First-principles data

SiGe (I-4m2, tetragonal), arsenic substituting for germanium (next to 2 Ge and 2 Si), under -0.8% of biaxial strain in the (001) plane, 1 in 15 | DFT (PBE) (remark: doubtful: the k-points may have missed a band edge, or a crossing of bands) | calculated widest gap near the Fermi level 0.415 eV [expt.: Si0.5Ge0.5 (alloy, amorphous): optical gap 1.45 eV (film, hydrogenated a-Si,Ge:H, about 50 at.% Ge, glow discharge, Tauc plot)]
HfSSe (P3m1), under +1% of biaxial strain in the (0001) plane | DFT (PBE) | calculated widest gap near the Fermi level 0.688 eV | calculated gap between filled and empty levels 0.688 eV
Ga2SeS (P3m1, trigonal), arsenic substituting for selenium (site 2 of 2), 1 in 8 | DFT-LDA (remark: doubtful: the moment doesn't fit the electron count, so bands are partly filled on this k-mesh) | calculated widest gap near the Fermi level 0.476 eV | calculated gap between filled and empty levels 0.000 eV
WMoS2Se2 (P-6m2, hexagonal), arsenic substituting for sulfur, 1 in 8 | DFT-LDA | calculated widest gap near the Fermi level 0.579 eV | calculated gap between filled and empty levels 0.000 eV [expt.: WMoS2Se2 (alloy, P63/mmc): optical gap 1.74 eV (nanostructure, UV-Vis absorbance)]
SrGaGeH (P3m1, trigonal), sodium substituting for strontium, 1 in 9 | PBEsol+D3 | calculated widest gap near the Fermi level 0.468 eV | calculated gap between filled and empty levels 0.000 eV
InGaAlSb3 (Cm), neutral Cu interstitial, 36-atom cell | DFT (PBEsol) | calculated widest gap near the Fermi level 0.229 eV | calculated gap between filled and empty levels 0.000 eV
KBe2BO3F2 (R32), neutral K vacancy, 36-atom cell | DFT (r2SCAN) | calculated widest gap near the Fermi level 7.220 eV | calculated gap between filled and empty levels 0.000 eV [expt.: undoped KBe2BO3F2 (R32): optical gap 9.7 eV (7 K, lowest)]
Al2SeS (P-6m2, hexagonal) | rev-vdW-DF2 | calculated widest gap near the Fermi level 1.188 eV | calculated gap between filled and empty levels 1.188 eV
matlockite-type BaFCl, bromine substituting for chlorine, 1 in 8 | revPBE+D3 | calculated widest gap near the Fermi level 5.815 eV | calculated gap between filled and empty levels 5.815 eV
GeCrTe3, vanadium substituting for chromium in a sheet, 16.7% V | hybrid DFT (HSE06) (remark: doubtful) | calculated widest gap near the Fermi level 1.070 eV
ZrTiO4 (Pc, monoclinic) | DFT (r2SCAN) | calculated widest gap near the Fermi level 3.318 eV | calculated gap between filled and empty levels 3.318 eV [expt.: ZrTiO4 (alloy, Pbcn): band gap 3.65 eV (diffuse reflectance at room temperature)]
HgInAlTe4 (I-4, tetragonal), neutral tellurium antisite on the indium site, 35-atom cell | PBE+D3(BJ) | calculated widest gap near the Fermi level 0.486 eV | calculated gap between filled and empty levels 0.059 eV